First-principles data

1. Al2MoO6 (space group P4_2/mnm, tetragonal), vanadium on the Mo site, 1 of 4 replaced: rMS-RPBEl substitution energy 0.3 eV
2. Ca2Pt4NiGe3 (space group P-4m2, tetragonal), point defect H(i)^0, 30 atoms/cell: r²SCAN+SOC density of states within about 0.4 eV of the Fermi energy 0.549 states/eV per atom
3. Mg2Au2Ag (101) (space group P4/mbm, tetragonal), 11.9 Å thin film: HISS (remark: doubtful: it includes the strain energy of another functional's geometry) E_surf 1.0 J/m2
4. Pt2SSe3 (space group P3m1, trigonal): DFT (LDA) (remark: doubtful: it relaxed to a cell whose proportions differ from the given one's by over 8%) density of states within about 0.4 eV of the Fermi energy 0.267 states/eV per atom
5. Cs2Rb2HgBi2 (11-20) (space group R-3m, rhombohedral), 15.9 Å thin film: DFT-r2SCAN calculated bandgap energy 0.6 eV
6. TiCo3 (100) (space group I4/mmm, tetragonal), 5.3 Å thin film: WC (remark: doubtful) electron work function 4.0 eV
7. PbCd3SSe3 (space group Pmm2, orthorhombic), point defect Se(Pb)^0, 32 atoms/cell: DFT-r2SCAN average outward breathing displacement of the defect's nearest neighbours -0.023 angstrom, largest displacement of a host atom 0.787 angstrom
8. AgAl3 (space group P4/nmm, tetragonal): DFT-r2SCAN mean atomic volume 16 Å³/atom
9. Zr2Co2Al (100) (space group Immm, orthorhombic), 4.0 Å thin film: DFT-HSE06 (remark: doubtful) electron work function 4.1 eV
10. CaHgSn (space group P63mc), (10-10) surface, 16.6 Å film: DFT (LDA) (remark: doubtful: it includes the strain energy of another functional's geometry) E_surf 1.1 J/m2
11. Zn7S6Se (space group R3m), neutral Zn vacancy (site 2 of 7), 42-atom cell: DFT-PBEsol (remark: doubtful: the moment doesn't fit the electron count, so bands are partly filled on this k-mesh) total magnetization of the cell 0.792 μ_B, largest atomic spin magnetic moment 0.095 μ_B
12. MnNiN2 (space group I-42d, tetragonal): r²SCAN+rVV10 mean atomic volume 10 Å³/atom
13. TiAl3-type VPt3, point defect Sn(V), 1 of 9 replaced: DFT-r2SCAN substitution energy 1.1 eV
14. Sr2Pb (001) (space group Pnma, orthorhombic), 10.1 Å thin film: DFT-HSE06 CBM depth below vacuum 2.5 eV
15. SiO2 (space group P6222): SG4 mean atomic volume 14 Å³/atom [lab value: volume 13.23 Å³/atom (diffraction)]
16. Pd5Te (110) (space group C2/m, monoclinic), 9.2 Å thin film: DFT-r2SCAN E_surf 1.1 J/m2
17. HfZr2TiN4 (space group P4mm), (110) surface, 6.7 Å film: r²SCAN+SOC electron work function 2.2 eV
18. KFeCl4 (001) (space group P2_1/c, monoclinic), 14.6 Å thin film: HSEsol net spin moment 0.8 Bohr magnetons per atom
19. LaYBi (100) (space group I4/mmm, tetragonal), 8.9 Å thin film: HSEsol+SOC (remark: doubtful: it includes the strain energy of another functional's geometry) E_surf 0.9 J/m2
20. aragonite CaCO3 (001), 15.9 Å thin film: HISS ionization potential 7.0 eV
21. Ti2GeN (space group R-3m), (11-20) surface, 9.0 Å film: PET-OMat-S (machine-learned potential) E_surf 1.7 J/m2
22. WMo2CrN4 (space group P-6m2, hexagonal), point defect O(N) (next to 3 Mo and 3 W), 1 of 16 replaced: DFT-PBEsol substitution energy -0.2 eV
23. IrAg2Zn5 (space group C2/m, monoclinic), point defect N(i)^0, 32-atom supercell, elemental reference states: vdW-DF-cx (remark: doubtful: it includes the strain energy of another functional's geometry) formation enthalpy 1.1 eV
24. MnCo2Si (space group P4/mmm, tetragonal): DFT-r2SCAN cell parameter a 3.900 angstrom, unit-cell edge length c 2.880 angstrom